Simulation summary

Formula; Symmetry; Case; experimental value; Functional; Remark; Result
Cs₂SnZn₂Te₄; P1̄, No. 2; neutral Cs vacancy, 27-atom cell, from the pure elements; -; PET-OMAD-S (machine-learned potential); -; defect formation enthalpy ΔHf 2.14 eV
Ta2TiSiC4; P3m1; -; -; HSE; doubtful: it includes the strain energy of another functional's geometry; formation energy -0.09 eV atom⁻¹
Sb₂SeTe₂; P2/m, No. 10; -; -; HSE06+D3(BJ); doubtful: the gap is so narrow that the bands may be inverted; hole effective mass (harmonic mean over directions) 0.047 mₑ
ZrPdSb(001) surface; Pnma, No. 62; 7.9 Å film; -; HISS; -; density of states within about 0.2 eV of the Fermi energy 0.506 states/eV per atom
Ba₄SbTe₂Cl(100) surface; I4/mmm, No. 139; 13.7 Å film; -; LDA; -; ionization energy 3.53 eV
CoNi7; Fm-3m; neutral B interstitial, 32-atom cell, Ni-rich; -; GAM; doubtful: it includes the strain energy of another functional's geometry; defect formation enthalpy ΔHf 1.17 eV
Mg₂Ge₂PAs₃; C2, No. 5; substitutional Sn on the Ge site, 1 in 8; -; r2SCAN0; -; "theoretical widest gap in the density of states around EF 2.633 eV; theoretical energy gap between occupied and unoccupied states 2.633 eV"
MgCdZn4O6; -; (100) film, about 13 Å thick ({001} on the underlying tetragonal axes); -; GGA-PBEsol; -; CBM depth below vacuum 4.77 eV
Ca₄IrCu; C2/c, No. 15; neutral Ca-on-Cu antisite defect, 24-atom cell, from the pure elements; -; r2SCAN+SOC; -; defect formation enthalpy ΔHf 1.71 eV
CuAl2-type FeSn₂; -; -; -; PBEsol+DMFT; not the ground state; theoretical Eg 0.00 eV
Al7As2Sb5; P1; neutral Sb-on-Al antisite (site 7 of 7), 42-atom cell; -; HSE; -; "theoretical widest gap in the density of states around EF 0.419 eV; theoretical energy gap between occupied and unoccupied states 0.073 eV; net spin magnetic moment per cell 0.000 Bohr magnetons; largest local spin magnetic moment μ_spin 0.000 Bohr magnetons"
Fe₂IrRh₆(001) surface; C2/m, No. 12; 19.3 Å film; -; r²SCAN; -; workfunction 4.97 eV
GaAl₄AsSb₄; Imm2, No. 44; -; -; PET-OMat-S (machine-learned potential); -; lowest optical phonon frequency at Γ (imaginary shown as negative) 51.94 cm^-1
K2IrCl2Br4; C2/m; (001) surface, 11.7 Å film; -; r²SCAN; -; total magnetic moment per atom 0.11 μ_B/atom
wurtzite-stannite Ag₂ZnSiS₄; -; substitutional Ge on the Si site, 1 in 4; -; r²SCAN; -; "a 7.353 Å; unit-cell parameter b 7.056 Å; length of lattice vector c 6.459 Å; doped-site bond distance d_avg, averaged over the 4 nearest neighbours 2.230 Å; volumetric strain based on volume per atom 0.812 %"
CaLa₂Cu₄Si₄; Immm, No. 71; neutral La-on-Cu antisite defect (4-fold site), 33-atom cell, from the pure elements; -; r2SCAN+SOC; doubtful: it includes the strain energy of another functional's geometry; defect formation enthalpy ΔHf 2.56 eV
Ca₂Pt₄GaSi₃; C222, No. 21; substitutional Al on the Si site (5-fold site), 1 in 9; -; rev-vdW-DF2; doubtful: it includes the strain energy of another functional's geometry; substitutional energy -0.22 eV
Hf₆PtBi; Pm3̄, No. 200; neutral Bi vacancy, 32-atom cell, from the pure elements; -; PET-OMat-S (machine-learned potential); -; defect formation enthalpy ΔHf 2.76 eV
Mg₅Pt₆Ni; Immm, No. 71; neutral Ni-on-Mg antisite defect (site 1 of 3), 36-atom cell; -; r²SCAN; -; "spin polarisation near the Fermi level -37.53 %; net spin magnetic moment per cell 3.947 Bohr magnetons; largest local spin magnetic moment μ_spin 0.954 Bohr magnetons"
In₈PAs₃Sb₄; Pm, No. 6; -; -; r²SCAN; -; theoretical energy gap between occupied and unoccupied states 0.000 eV
In2HgTe2; P-1; neutral Te-on-In antisite (next to 6 Te), 30-atom cell, from the pure elements; -; HSE; doubtful: it includes the strain energy of another functional's geometry; defect formation enthalpy ΔHf 1.41 eV
Hf₂TiMoN₂(010) surface; Amm2, No. 38; 14.9 Å film; -; r²SCAN; -; "mean NN distance 2.117 Å; film thickness measured between the outermost atomic centers 13.94 Å; smallest interatomic separation 2.054 Å"
SrZnO₂(112̄0) surface; R3̄m, No. 166; 7.6 Å film; SrZnO2 (Pnma): band gap 3.95 eV (nanostructure, optical absorption edge); HSE; -; theoretical Eg 3.69 eV
MoCrAs3P; Cm; -; -; LDA; -; density of states within about 0.4 eV of the Fermi energy 0.462 states/eV per atom